According to GGA-PBE, RuCo (P3m1) has a magnetic moment of 0.5 μ_B/atom.

At the r²SCAN level, ScSn3N4 (Pm-3m) shows a DOS near E_F (about ±0.2 eV) of 0.347 states/eV per atom.

At the PBE+U level, NaCuMnO2 (Pnma) shows an E_form of -1.2 eV/atom.

According to MACE-MPA-0 (machine-learned potential), PbSrTi2O6 (P4mm) has a min. optical phonon freq. at Γ (imag. as negative) of -78.57 cm⁻¹.

According to GW (G0W0 from PBEsol), GaAl2N3 (P-3m1) ((10-10) in-plane biaxial strain of +1.2%) has a calculated E_gap of 4.0 eV. When GaAl2N3 (alloy, P63mc) is measured, the band gap is 4.87 eV (film, optical transmittance and reflectance).

At the GGA-PBE level, monoclinic Nb6C5 (C2/m) (uniaxial strain ∥ [100]: -2.4%) shows a longest C–X distance (X = first-shell neighbor) of 2.278 Å and a strain averaged over the two transverse directions of 0.595 %.

At the r²SCAN level, ordered AlSe0.75S0.25 (P3m1) (+3% biaxial (0001) strain at constant perpendicular cell length) shows a calculated E_gap of 1.5 eV.

According to PBE+D3(BJ), Y2Bi2PCl (P3m1) has a DOS near E_F (about ±0.4 eV) of 0.629 states/eV per atom.

At the r²SCAN level, a 2D sheet of CuF2 shows an ionisation energy of 8.0 eV.

At the PBE+U level, K2Ag4Co2O5 (P2_1/c) shows a maximum spin magnetic moment on a single atom of 2.550 Bohr magnetons.

According to HSE06@PBE, Al6PAs3Sb2 (Cm) (P = 8 GPa) has a calculated minimum vertical band gap of 1.530 eV.

According to SevenNet-0 (machine-learned potential), TiCo2Al (P4/mmm) (uniaxial strain ∥ [001]: -4.5%) has a mean atomic volume of 12 Å^3/atom.

At the GGA-PBEsol level, Y2AlN3 (P-3m1) (P = 8 GPa) shows a calculated minimum vertical band gap of 1.290 eV.

At the GGA-PBE level, SrPbO2 (R-3m) (P = 4 GPa) shows a bulk modulus of 104 GPa.

At the GGA-PBE level, GaAlAsP (Pmm2) shows a calculated E_gap of 1.3 eV.

At the LDA (VWN) level, ordered Si0.5Ge0.5 (P6_3/mmc) shows a mean magnitude of the group velocity on the Fermi surface of 11.69 10⁵ m/s.

According to DFT-LDA, Ge3Si2C (I-4m2) has a mean atomic volume of 17 Å^3/atom.

According to PET-OMat-S (machine-learned potential), Li6S2HCl (C2) has a mean atomic volume of 17 Å^3/atom.

At the RPBE level, Ga3SbN4 (P-43m) (remark: doubtful: it includes the strain energy of another functional's geometry) shows an E_form of 0.2 eV/atom.

According to PBE+D3(BJ), AsSb3Se2Te4 (Pm) has an E_form of -0.1 eV/atom.

At the PBE+D3(BJ) level, WSSe (R3m) shows a calculated minimum vertical band gap of 1.794 eV. In the lab, WSSe (alloy, P63/mmc) shows an optical gap of 1.77 eV (1 layer, micro-photoluminescence peak).

According to r²SCAN, ordered In0.5Ga0.5S (I222) (lattice parameters set to InGaSe2 values) has a calculated minimum vertical band gap of 0.672 eV.

At the GGA-PBEsol level, a 2D sheet of Sn2Ge2P2IBr (+0.75% in-plane biaxial strain) shows an elastic strain energy of 0.481 meV atom⁻¹ and an average in-plane stress σ_2D (+ tensile, − compressive) of 0.591 N/m.

According to GGA-PBEsol, Ca2Zr2Ni3O8 (I4/mmm) has a mass per unit volume of 5.249 g/cm3, an average nearest-neighbor distance of 2.014 Å, an a of 3.791 Å, a lattice parameter c of 24.95 Å and an average Ca-site bond length (4 nearest neighbors) of 2.176 Å.